Computed values

Sc3Hf5N8 (space group R-3m, rhombohedral), neutral Hf_Sc, 32-atom supercell, elemental reference states | mBEEF (remark: doubtful: it includes the strain energy of another functional's geometry) | E_f 0.81 eV
ordered Sr0.375Ca0.625 (space group Cmmm, orthorhombic) | HSE06 | K0 15 GPa
(10-11)-oriented YAlSi2 surface (space group P-3m1, trigonal), 10.1 Å thick film | MACE-MPA-0 (machine-learned potential) | E_surf 1.36 J/m2
(110)-oriented Y2NiZn surface (space group P4/mmm, tetragonal), 4.8 Å thick film | GGA-PBEsol | calculated band gap Eg 0.00 eV
(010)-oriented NbMoAl6 surface (space group C2/m, monoclinic), 5.8 Å thick film | r²SCAN | average nearest-neighbor distance 2.640 Å | height difference between the highest and lowest nuclei in the film 3.912 Å | minimum nearest-neighbour distance 2.552 Å
Na2PbMnCl6 (space group R3, rhombohedral), neutral Cl_i, cell size N_atoms = 30 | r²SCAN | net spin magnetic moment per cell 14 μB | maximum site-projected spin moment 4.539 μB
NbS3-I (space group P-1, triclinic), Zr_Nb (site 2 of 2), 12.5% Zr-doped | HSE06+D3(BJ) | calculated widest gap in the density of states around EF 0.585 eV | calculated E_gap (HOMO-LUMO) 0.000 eV; vs measured: undoped NbS3 (P-1): band gap = 1.0 eV (photoconduction edge)
In3Al3P5Sb (space group Cm, monoclinic), neutral V_P (site 1 of 5), 36-atom supercell, elemental reference states | HSE06 (remark: doubtful: it includes the strain energy of another functional's geometry) | E_f 4.38 eV
(010)-oriented ordered Ga0.5Al0.5As0.5Sb0.5 surface (space group Cm, monoclinic), 8.0 Å thick film | r²SCAN | E_surf 0.40 J/m2
(110)-oriented wolframite-type MgMoO4 surface, 10.9 Å thick film | GGA-PBEsol | E_surf 0.77 J/m2
Y3Zn11 (space group C2/m, monoclinic) | r²SCAN | unit cell dimension a 13.51 Å | unit-cell edge length b 8.852 Å | cell parameter along the c axis 4.322 Å
Au4Ag7Sb (space group C2/m), (110) surface, 11.2 Å film | MS1 | calculated band gap Eg 0.00 eV
Co2AlSi (space group Fm-3m, cubic) | LDA | total magnetic moment per atom 0.22 Bohr magnetons per atom
Ba2LaTaO6 (space group R-3), Y substituting for Ta, 1 in 4 | AM05 | net spin magnetic moment per cell 1.98 μB | maximum site-projected spin moment 0.204 μB
(100)-oriented TiPd7 surface (space group I4/mmm, tetragonal), 7.7 Å thick film | r²SCAN | work function Φ 4.79 eV
Hf4ZnN2 (space group P2_1/m, monoclinic), neutral H_i, cell size N_atoms = 28 | r²SCAN+D3(BJ) | density of states within about 0.4 eV of the Fermi energy 0.285 states/eV per atom